formula	symmetry	method	remark	volume [Å³/atom]	experiment
Ba₂HfOS₃	Immm	r²SCAN	-	24.2	-
ZnAl2O4	Cmcm	SevenNet-0+D3(BJ) (machine-learned potential)	-	8.8	ZnAl2O4 (Fd-3m): volume 9.44 Å³/atom (diffraction)
CsCaBr₃	Cmcm	PET-OMat-S (machine-learned potential)	-	37.7	-
Nb₂PtGa₃	P6₃/mmc	PET-MAD-S 1.6 (machine-learned potential)	-	15.6	-
MgLa₂Y	I-4m2	PBEsol	-	30.5	-
Fe₄Pd₄Ni	I4/mmm	r²SCAN	-	13.4	-
Nb₂O₅	C2/m	AM05	doubtful: a label or description may not fit the structure that was computed	17.4	Nb2O5 (C2/c): volume 11.91 Å³/atom (diffraction)
Ba2IrO3	Immm	SevenNet-0 (machine-learned potential)	-	18.2	-
Ni₂V₂O₇	C2/c	HSE06	not the ground state	13.3	Ni2V2O7 (P21/c): volume 11.33 Å³/atom (diffraction)
MnGeCl₄	C2/m	rVV10	-	24.4	-
Ti₂AgAu₃	Imma	EAM (force field)	-	17.7	-
TiNbTa4Ni2Al16	Fmm2	r²SCAN	-	15.3	-
Co₂PtAl₄	C2/m	PBEsol	-	13.4	-
Ag₇Cu	P4/mmm	r²SCAN	-	16.6	-
MnIrSn	F-43m	PBEsol	-	18.6	volume 19.69 Å³/atom (diffraction)
Cd₂HgO₃	R-3m	HSE06	-	15.2	-
NaLiO₂	P6₃/mmc	SevenNet-0 (machine-learned potential)	-	10.7	-
Zr₇TiCo₂Ag₆	I4mm	PBEsol	-	17.8	-
MgSe	I-43m	LAK	-	33.1	-
TeS₂	C2	r2SCAN+D3(BJ)	-	27.2	-
TaNbMo10	C2/m	SOGGA	-	15.5	-
CdSiP₂ chalcopyrite	-	r²SCAN	-	21.2	-
Fr₄K₂I₅Cl	P-3m1	r²SCAN	-	52.8	-
SrInGeH	P3m1	r²SCAN	-	21.9	-